Computed values

ZrCo2CaO6 (space group R32, rhombohedral), 4.5 GPa | GGA-PBEsol | lattice constant a 5.247 Å | lattice constant c 11.85 Å | density 6.084 g/cm³ | mean distance to the nearest neighbour 1.924 Å | shortest distance from Co to its first shell of neighbours 1.867 Å | longest distance from Co to its first shell of neighbours 1.893 Å
Li2GeTeO6 (space group R3, rhombohedral), -1.5% equibiaxial strain in (11-20), other strain components zero | GLLB-SC | electron effective mass 0.56 electron masses
CoLi3Na3O4 (space group P63mc, hexagonal) | PBE+U | lattice constant a 7.071 Å | lattice constant c 5.677 Å
Au2InSb2 (space group I4/mmm, tetragonal) | r²SCAN+SOC | density of states within about 0.2 eV of the Fermi level 0.323 states/eV per atom
MgSnO2 (space group P21/m, monoclinic), under biaxial strain of -1.5% in the (001) plane | PBE+D3(BJ) | volume 15.8 Å³ per atom
α-lithium aluminum oxide (space group R-3m, rhombohedral), under biaxial strain of -0.5% in the (11-20) plane | GGA-PBE | calculated smallest direct gap 7.009 eV
Cd4SSeTe2 (space group Cm) | GGA-PBEsol | lattice constant a 14.63 Å | lattice constant b 4.400 Å | lattice constant c 7.624 Å | density 5.608 g/cm³ | mean distance to the nearest neighbour 2.626 Å | β of the conventional cell 100.0 °
NiCo5Ru (space group Cm, monoclinic), +2.4% uniaxial deformation along [010] | vdW-DF-cx | density of states within about 0.2 eV of the Fermi level 1.503 states/eV per atom | spin polarisation near the Fermi level -35.58 % | largest spin moment on one atom 1.685 μB
Pb2HfTiO6 (space group Pmm2) | revPBE (remark: doubtful: it includes the strain energy of another functional's geometry) | formation energy -2.26 eV per atom
TiAl3-type Pd3Ta | GGA-PBE | volume 15.6 Å³ per atom; vs expt.: volume 15.01 Å³/atom (diffraction)
Ru2SrPbO6 (space group P4mm, tetragonal) | GGA-PBE | magnetic moment 0.32 μB per atom
alpha-TiNBr (space group Pmmn), -4.5% uniaxial strain along [001], other dimensions held | vdW-DF-C09 | energy relative to the unstrained cell 6.704 meV/atom | uniaxial stress, positive in tension -2.961 GPa
K2TaNbO6 (space group P4/mmm) | GGA-PBEsol (remark: without LO-TO splitting) | highest zone-center phonon 820 cm⁻¹
RbScTi2O6 (space group I-42m), at 5 GPa | PET-MAD-S 1.6 (machine-learned potential) | volume 11.0 Å³ per atom
rock-salt zirconium mononitride (space group Fm-3m, cubic) | DFT-LDA | density of states within about 0.2 eV of the Fermi level 0.320 states/eV per atom | mean Fermi velocity 10.51 10⁵ m/s | shear modulus (Hill average) 171.0 GPa | Young's modulus (Hill average) 427.5 GPa | elastic constant C11 626.9 GPa | elastic constant C12 114.3 GPa; vs expt.: shear modulus 153 GPa (rock salt, average shear modulus), Young's modulus 510 GPa (fcc), C11 471 GPa (295 K, neutron scattering), C12 88 GPa (rock salt)
trigonal selenium, +1.6% equibiaxial strain in (0001), other strain components zero | r²SCAN+D3(BJ) | calculated band gap 0.74 eV; vs expt.: unstrained Se (hexagonal, P3121): band gap 1.74 eV (300 K)
TiCo2Al (space group P4/mmm), -2.4% uniaxial strain along [001] | DFT-LDA (remark: without LO-TO splitting) | highest zone-center phonon 438 cm⁻¹
silicon dicarbide (space group P-3m1, trigonal) | GGA-PBEsol (remark: without LO-TO splitting) | highest zone-center phonon 1128 cm⁻¹
AuBiH4 (space group Cmmm), at 6 GPa | r²SCAN+D4 | calculated band gap 0.00 eV
BaSr2Ti3O9 (space group P-3m1), +1.5% biaxial strain in the (0001) plane | rigid-ion Morse (force field) | energy relative to the unstrained cell 6.303 meV/atom | mean in-plane stress, positive in tension 5.317 GPa
ferberite (iron(II) tungstate), +2% uniaxial deformation along [001] | GGA-PBEsol | largest spin moment on one atom 3.549 μB | energy relative to the unstrained cell 2.786 meV/atom | uniaxial stress, positive in tension 4.144 GPa; vs expt.: FeWO4 (P2/c): ordered moment 4.75 μB (for Fe, at 30 K, by neutron diffraction, on a powder)
NiFe2Ru (space group P4/mmm, tetragonal), +3% uniaxial deformation along [001] | GGA-PBEsol | magnetic moment 1.36 μB per atom
Sn2Cu3Au3 (space group Amm2, orthorhombic) | DFT-LDA | density of states within about 0.2 eV of the Fermi level 0.261 states/eV per atom
In2EuSi2 (space group P4mm, tetragonal) | r²SCAN | calculated band gap 0.00 eV